Computed values

Compound, Symmetry, System, measured, Functional, Result
Heusler TiCo2Sn, "Fm-3m, #225", -, "ordered moment = 1.03 μB (for Co, Moment per Co)", PBEsol, electronic DOS in a window of about ±0.2 eV centered on the Fermi energy 0.427 states/eV per atom; avg. Fermi velocity v_F 2.666 10⁵ m/s; DOS spin polarization near E_F 27.94 %; maximum site-projected spin moment 1.011 Bohr magnetons
rock-salt burnt lime, "Fm-3m, #225", -2.4% isotropic strain within the (110) plane, -, rVV10, hole effective mass (harmonic mean over directions) 0.857 m_0; strain energy per atom 12.63 meV per atom; average of the two in-plane principal stresses (tension taken as positive) -6.198 GPa
Ni2Mo2Si3Ge, "P4mm, #99", -, -, AM05, volume per atom 12.7 A^3/atom
Mg2Cu, "Fm-3m, #225", at the lattice parameters of Mg2Ni, -, CHGNet 0.3.0 (machine-learned potential), B_0 59 GPa
NiSi (nickel monosilicide), "Pmmn, #59", -, -, LDA, electronic DOS in a window of about ±0.2 eV centered on the Fermi energy 0.278 states/eV per atom; avg. Fermi velocity v_F 5.911 10⁵ m/s
CdCoF5, "Immm, #71", "collinear AFM, moments changing sign from one (110) plane to the next", -, BLYP+SOC, magnetization M 0.00 μB per atom
Li2TiCl6, "P-31m, #162", -, -, PET-OMAD-S+D3(BJ) (machine-learned potential), B_0 22 GPa
YAuTe2, "P-3m1, #164", -, -, B1WC, computed energy gap 0.69 eV